{"formula": "3C-silicon carbide", "sg": "F-43m, No. 216", "case": "(110)-oriented surface, 7.7 Å film, hydrogen-capped", "xc": "PBE+D3(BJ)", "ionization potential [eV]": 5.11}
{"formula": "trigonal MgGeN2 (magnesium germanium nitride)", "sg": "P3m1, No. 156", "case": "(11-20)-oriented surface, 9.6 Å film", "xc": "PBEsol", "ionization potential [eV]": 4.86}
{"formula": "orthorhombic tin silicide SnSi5", "sg": "Imm2, No. 44", "case": "(010)-oriented surface, 5.9 Å film, hydrogen-capped", "xc": "r2SCAN", "ionization potential [eV]": 4.46}
{"formula": "tetragonal germanium disulfide", "sg": "I-42d, No. 122", "case": "(110)-oriented surface, 7.9 Å film", "xc": "PBEsol+D3(BJ)", "ionization potential [eV]": 6.61}
{"formula": "tetragonal scandium aluminum nitride ScAlN2", "sg": "P4/mmm, No. 123", "case": "(110)-oriented surface, 4.3 Å film", "xc": "PBE", "ionization potential [eV]": 3.55}
{"formula": "rhombohedral tin silicide SnSi3", "sg": "R3m, No. 160", "case": "(11-20)-oriented surface, 6.1 Å film, hydrogen-capped", "xc": "RPBE", "ionization potential [eV]": 4.73}
{"formula": "chalcopyrite CuInSe2", "sg": "I-42d", "case": "(110) surface, 8.2 Å film", "xc": "MS2", "ionization potential [eV]": 5.09, "expt.": "CuInSe2 (I-42d): ionisation energy 5.65 eV (single crystal, (011) face, photoelectron spectroscopy)"}
{"formula": "Al5P2As3", "sg": "R3m", "case": "(11-20) surface, 4.0 Å film", "xc": "PBE+D4", "ionization potential [eV]": 5.78}
{"formula": "Pb2TeSe", "case": "free-standing 2D crystal", "xc": "rev-vdW-DF2", "ionization potential [eV]": 4.48}
{"formula": "β-tin nitride", "sg": "P6_3/m, No. 176", "case": "(0001)-oriented surface, 6.9 Å film", "xc": "HSEsol", "ionization potential [eV]": 6.65, "expt.": "Sn3N4 (Fd-3m): ionisation energy 5.9 eV (film)"}
{"formula": "chalcopyrite AgAlSe2", "sg": "I-42d", "case": "(110) surface, 10.7 Å film", "xc": "PBEsol", "ionization potential [eV]": 5.81}
{"formula": "tetragonal PbSbO2Br", "sg": "I4mm, No. 107", "case": "(100)-oriented surface, 5.9 Å film", "xc": "RPBE", "ionization potential [eV]": 5.16}
{"formula": "alpha-germanium monosulfide", "case": "free-standing 2D crystal, 3 layers", "xc": "LDA", "ionization potential [eV]": 5.10, "expt.": "GeS (orthorhombic (GeS-type, Pnma)): ionisation energy 5.7 eV (photoemission)"}
{"formula": "GaAlN2", "sg": "Pmc21", "case": "(010) surface, 5.4 Å film", "xc": "PBE0@PBE", "ionization potential [eV]": 7.05}
{"formula": "rhombohedral Al2PAs", "sg": "R3m, No. 160", "case": "(11-20)-oriented surface, 5.9 Å film", "xc": "PBE", "ionization potential [eV]": 5.54}
{"formula": "rhombohedral Sn2GeSe6", "sg": "R-3, No. 148", "case": "free-standing 2D crystal, 2 layers", "xc": "PBE+D3(BJ)", "ionization potential [eV]": 5.80}